HSE06@PBE predicts that a sheet of β-GaSe in P63/mmc (2 layers) has a calculated VBM–CBM gap of 2.2 eV. Measurements on GaSe (P63/mmc) find a band gap of 2.3 eV (film, 3 layers, 77 K, scanning tunnelling spectroscopy).

DFT-r2SCAN gives manganese pyrovanadate (Mn₂V₂O₇) in C2/m an average volume per atom of 12 Å³/atom. As measured, it has a volume of 12.85 Å³/atom (diffraction).

rVV10 gives beta-magnesium dichloride a formation energy of -2.1 eV per atom. Experimentally, MgCl2 (hexagonal, R-3m) has a formation enthalpy of -641.3 kJ/mol (298 K).

DFT-PBEsol gives the (001) CoCu₂ surface in I4/mmm (22.0 Å thick) a surface energy per unit area of 1.8 J m⁻².

DFT-PBE predicts that a 2D form of Sb₈Te₇S₅ (remark: doubtful) has an electron affinity χ of 4.3 eV.

DFT-PBE gives Sc₄InN₅ in I4/m a single-crystal elastic constant C13 of 116.3 GPa, a single-crystal elastic constant C33 of 340.6 GPa, a single-crystal elastic constant C44 of 149.7 GPa, a Poisson's ratio (Hill) of 0.218, a polycrystalline longitudinal sound velocity of 8.450 km/s and a transverse sound velocity v_t of the polycrystalline aggregate of 5.072 km/s.

PET-OMAD-S (machine-learned potential) predicts that Se-site Bi (Bi_Se) in Li₂Mg₃As₂Se in P4/mmm (substituted fraction x = 1/4) has an energy of substitution of 3.3 eV.

DFT-PBE predicts that the (110) K₂BrI surface in P4/mmm (14.8 Å thick) has an E_vac − E_VBM of 5.3 eV.

DFT-PBEsol predicts that Zn3CdO4 in P-43m has a formation energy of -1.3 eV per atom.

DFT-PBE predicts that the (110) zinc-blende ZnS surface (3.8 Å thick) has an E_vac − E_VBM of 6.1 eV. Experiment gives it an ionisation energy of 7.5 eV ((110) face, photoemission).

DFT-PBEsol gives the (311) face of vanadium (V) in Im-3m (5.9 Å thick) (remark: doubtful: it includes the strain energy of another functional's geometry) a surface energy per unit area of 3.2 J m⁻². In the lab, V (bcc, Im-3m) shows a mean surface energy of 2.5 J/m².

DFT-PBE gives O-site Cl (Cl_O) (2-fold site) in bismuth niobate (BiNbO₄) in Pnna (substituted fraction x = 1/32) a total magnetic moment per cell of 1 μ_B and a largest atomic spin magnetic moment of 0.172 μ_B.

DFT (LDA) predicts that the (100) monoclinic InGaO₃ surface in C2/m (12.7 Å thick) (remark: doubtful: it includes the strain energy of another functional's geometry) has a surface energy per unit area of 0.7 J m⁻².

MACE-MPA-0 (machine-learned potential) gives a neutral Ge vacancy in SnGeO4 in Cmmm (24-atom cell, from the pure elements) a formation enthalpy of 11.0 eV.

PET-OMat-S (machine-learned potential) predicts that LaPd₃Pt₂ in P6/mmm has a single-crystal elastic constant C44 of 53.81 GPa, a max. Γ phonon freq. (computed cell) of 250.7 1/cm, an excess enthalpy over a mechanical mixture of P6/mmm LaPd₅ and P6/mmm LaPt₅ of 26.52 meV per atom, a Poisson's ratio (Hill) of 0.344, a polycrystalline longitudinal sound velocity of 4.053 km/s and a transverse sound velocity v_t of the polycrystalline aggregate of 1.976 km/s.

DFT-PBEsol gives the (11-20) Li₂TaNbO₆ surface in R-3 (5.2 Å thick) an E_vac − E_VBM of 6.9 eV.